Formula & Symmetry & Case & Functional & Remark & Theoretical Eg [eV] & experiment \\
\hline
Ni7PtAl4 & Pm & - & DFT-PBEsol & - & 0.00 & - \\
WCuNi6 & P4/mmm & - & DFT-PBEsol & - & 0.00 & - \\
MgAl2O4 & R3m & ε_[11-20] = -2.4%, uniaxial & HSEsol & - & 6.71 & - \\
MgTe & Fm-3m & - & HSE06+D3 & - & 1.06 & MgTe (F-43m): band gap 3.6 eV \\
In3Al2N2As3 & R3m & +2.4% biaxial strain in the (0001) plane & DFT-HSE06 & - & 0.00 & - \\
LaRuIrAsP & Imm2 & - & DFT-HSE06 & - & 0.00 & - \\
Pb2RuTaO6 & P4/mmm & -1% equibiaxial strain in (110) & PBEsol+DMFT & - & 0.00 & - \\
ZnInPO & Pmc21 & ε_[100] = -2.25%, uniaxial & DFT-HSE06 & doubtful & 0.26 & - \\
NbPt5Cu2 & I4/mmm & - & DFT-PBEsol & - & 0.00 & - \\
Sn2HgSeTe2 & I4/mmm & - & DFT-r2SCAN & - & 0.00 & - \\
Sc2FeZn4Ge2 & I4/mmm & (001)-layered antiferromagnetic order & DFT-HSE06 & - & 0.00 & - \\
Zr3SnN & Cmcm & - & DFT-r2SCAN & - & 0.00 & - \\
Be3ZnS2Te2 & P3m1 & - & PBE0 & - & 2.40 & - \\
BaTeF6 & C2/m & - & DFT-HSE06 & - & 5.64 & - \\
MgTaCo4Ga2 & P4/mmm & [110] axis strained by +2.25%, remaining dimensions unchanged & DFT-PBEsol & - & 0.00 & - \\
cubic CaSiO3 perovskite & Pm-3m & - & DFT-HSE06 & - & 5.90 & - \\